Calculated properties

r²SCAN+D3(BJ) predicts that Mo2SSe2Te (Pm) (-2% uniaxial strain along [010]) has an energy difference ΔE with respect to the unstrained lattice of 4.822 meV/atom and a σ_uniaxial (tensile > 0) of -3.652 GPa.
DFT-PBE predicts that rhombohedral Zn2HfSnO6 (R3) (-2% isotropic strain within the (0001) plane) has an energy difference ΔE with respect to the unstrained lattice of 9.832 meV/atom and an average in-plane normal stress (+ tensile, − compressive) of -6.699 GPa.
DFT (LDA) predicts that rhombohedral Sb2Se3 (R-3m) has a modulus of rigidity (Hill average) of 30.95 GPa, a VRH Young's modulus of 77.75 GPa, an elastic constant C11 of 105.6 GPa, an elastic constant C12 of 30.01 GPa, an elastic constant C13 of 36.82 GPa and an elastic constant C33 of 67.75 GPa.
DFT-PBE gives tetragonal Mn3AgN (P-4m2) (biaxially strained by -1.5% in the (001) plane, cell otherwise fixed) a N(E) within ~0.4 eV of EF of 0.816 states/eV per atom, a maximum atom-resolved spin moment of 3.076 μ_B, an energy difference ΔE with respect to the unstrained lattice of 5.465 meV/atom and an average in-plane normal stress (+ tensile, − compressive) of -4.476 GPa. Experiment gives unstrained Mn3AgN (Pm-3m) an ordered moment of 3.1 μB (powder, for Mn, 4.2 K, neutron diffraction).
PET-OMat-S (machine-learned potential) predicts that B3 AlAs (+0.75% isotropic strain within the (001) plane) has an energy difference ΔE with respect to the unstrained lattice of 0.803 meV/atom and an average in-plane normal stress (+ tensile, − compressive) of 0.754 GPa.
DFT-PBE predicts that ZnNiO2 (R-3m) has a theoretical electronic band gap of 0.56 eV.
DFT-r2SCAN predicts that orthorhombic TiV2W3N6 (Imm2) has a N(E) within ~0.4 eV of EF of 0.357 states/eV per atom.
DFT-PBEsol gives tetragonal Na2CaOF2 (P4/mmm) (+0.5% isotropic strain within the (001) plane) a lowest zone-center optical phonon frequency (negative if imaginary) of 107.0 cm-1, a one-third of the trace of the high-frequency dielectric tensor of 2.303, a directionally averaged long-wavelength refractive index of 1.518 and a birefringence Δn (ne − no) of 0.054.
DFT (LDA) predicts that orthorhombic VPt2Si3 (Pmc21) (+1% isotropic strain within the (001) plane) has an average volume per atom of 14.1 A^3/atom.
DFT (LDA) gives rhombohedral Bi2Se3 (remark: without LO-TO splitting) a top zone-centre optical mode of 180 cm-1. In the lab, it shows a highest zone-centre phonon of 172.5 cm⁻¹ (Raman).
RPBE predicts that monoclinic Ta3VSe10 (Cm) has a N(E) within ~0.4 eV of EF of 0.496 states/eV per atom.
DFT (LDA) gives Sc6InN7 (Immm) (remark: doubtful: it includes the strain energy of another functional's geometry) a formation energy from the elements of -1.96 eV/atom.
PBE+D3(BJ) predicts that trigonal HfZrS3Se (P3m1) (+2% strain applied along the [0001] axis) has an average lateral strain of -0.090 %.
mBJ predicts that rhombohedral NaY2FeO6 (R-3) (+3% [0001] uniaxial strain, lateral dimensions fixed) has a maximum atom-resolved spin moment of 2.490 μ_B.
DFT-PBEsol predicts that a sheet of PbS has a conduction band minimum below the vacuum level of 2.88 eV.
DFT-r2SCAN predicts that α-NiS has a formation energy from the elements of -0.37 eV/atom. Experiment gives it a formation enthalpy of -92.8 kJ/mol, or -0.481 eV/atom (NiAs type, 298 K).
DFT-PBE gives hexagonal FeSe (P63/mmc) (-0.75% isotropic strain within the (0001) plane) a N(E) within ~0.2 eV of EF of 1.122 states/eV per atom, a mean Fermi speed of 2.920 10⁵ m/s, a spin polarization near the Fermi level of -43.50 %, a maximum atom-resolved spin moment of 2.244 μ_B, an energy difference ΔE with respect to the unstrained lattice of 0.954 meV/atom and an average in-plane normal stress (+ tensile, − compressive) of -1.209 GPa.
DFT-PBE predicts that TiMoN2 (P-3m1) has a formation energy from the elements of -0.99 eV/atom.
PET-OMat-S (machine-learned potential) gives monoclinic FeCoB2 (P21/m) (-1.5% strain applied along the [010] axis) an average volume per atom of 7.8 A^3/atom.
DFT-PBE gives C15 CaPt2 (Fd-3m) (at 1.5 GPa) a N(E) within ~0.2 eV of EF of 0.696 states/eV per atom.
PET-OMat-S (machine-learned potential) gives SnSi7C4Ge4 (P3m1) (-1.6% biaxial strain in the (0001) plane) an average volume per atom of 16.0 A^3/atom.
DFT-PBE gives CrNi15Al4 (P4/mmm) a maximum atom-resolved spin moment of 1.460 μ_B.
DFT-PBE gives an ultrathin sheet of MoSeTe (+3% uniaxial strain along the shortest lattice vector, other dimensions fixed) (remark: without LO-TO splitting) a top zone-centre optical mode of 311 cm-1.
SevenNet-l3i5 (machine-learned potential) predicts that monoclinic HfW3Mo2N6 (C2/m) (at 2 GPa) has an average volume per atom of 10.5 A^3/atom.